- triclinic C₇H₁₀N₂O₂ (P1̄, #2): r²SCAN+rVV10 volume 8.1 Å³/atom; vs experimental value: volume = 9.08 Å³/atom (diffraction)
- trigonal F₉Li₂PuRb₃ (P3̄m1, #164): r²SCAN+U net magnetic moment 0.27 μB/atom
- hexagonal Ba₃MnN₃ (P6₃/m, #176): r2SCAN (remark: metallic, and in good metals electrons carry most of the heat) electronic thermal conductivity by Wiedemann Franz at 300 K (PBEsol) 3.3 W/(m K), bulk over shear modulus 1.74, longitudinal sound speed 3.65 km/s, transverse sound speed 2.08 km/s, mean sound speed 2.32 km/s, Debye temperature 243 K, minimum lattice thermal conductivity 0.54 W/(m K)
- Zr2BiAs (R-3m): r2SCAN states at the Fermi level 0.41 per eV per atom
- tetragonal AuBaGe₂Pd (P4/nmm, #129): r2SCAN mean Bader charge (Ba) 1.28 e, mean Bader charge (Pd) -0.69 e, mean Bader charge (Au) -0.63 e, mean Bader charge (Ge) 0.02 e
- CdHPO3 (R-3): r2SCAN nearest neighbours (H–P) 1.40 Å, nearest neighbours (P–O) 1.53 Å, nearest neighbours (Cd–O) 2.25 Å
- monoclinic C₂H₃KS₃ (P2₁/c, #14): r²SCAN+rVV10 shifted to the HSE06 gap refractive index at long wavelengths 1.90, electronic permittivity 3.60, refractive index at 589 nm 1.98, birefringence at long wavelengths 0.270, birefringence at 589 nm 0.330, Abbe number 14
- BaFeN2 (Cmce): r2SCAN bulk modulus 88 GPa